DFT results

formula  space group  case  theory  result  measured
SrFe2O5  Amm2, No. 38  -  r2SCAN+U  mean atomic volume 13.0 Å3/atom  -
Ga8C  C2/m  -  r2SCAN  formation energy from the elements 0.04 eV atom⁻¹  -
BeBr2  Pbcm  (010) surface  r2SCAN+rVV10  surface formation energy 0.25 J m-2  -
SnAgCoGe2  P2/c, No. 13  -  r2SCAN  net magnetization 0.00 Bohr magnetons per atom  -
YCuNiS4  Fmmm  -  r2SCAN+rVV10  formation energy from the elements -0.88 eV atom⁻¹  -
GaCuSe2  P-4m2, No. 115  -  r2SCAN  mean atomic volume 21.8 Å3/atom  GaCuSe2 (I-42d): volume = 21.76 Å³/atom (293 K, diffraction)
HfAl2Se5  P2_1/m, No. 11  -  r2SCAN+rVV10  mean atomic volume 26.5 Å3/atom  -
TiB4  Immm, No. 71  -  r2SCAN  density ρ 3.53 g/cc; formation energy ΔE_cp relative to the most competing phases 408 meV/atom; cohesive energy 6.15 eV atom⁻¹; D(E_F) 0.20 per eV per atom  -
AlGaS3  Cc, No. 9  -  HSE06  calculated bandgap energy 3.41 eV  -
BaCrHfO6  P-1  -  r2SCAN  mean atomic volume 14.3 Å3/atom  -
CsSrSb  P4/nmm  -  r2SCAN+rVV10  shear modulus G 7 GPa; Young's modulus 19 GPa  -
W3Pa2Si4  P2_1/c, No. 14  -  r2SCAN  formation energy from the elements -0.40 eV atom⁻¹  -
CaMnO4Se  P1, No. 1  -  r2SCAN+U  density ρ 4.07 g/cc; formation energy ΔE_cp relative to the most competing phases 139 meV/atom  -
Cu3In2Sb4  C2/m  -  r2SCAN+rVV10  formation energy from the elements -0.01 eV atom⁻¹  -
Mn2TmCaC2  P-4m2, No. 115  -  r2SCAN  formation energy from the elements -0.19 eV atom⁻¹  -
WRe4OsC3  P63mc  -  r2SCAN  formation energy from the elements -0.08 eV atom⁻¹  -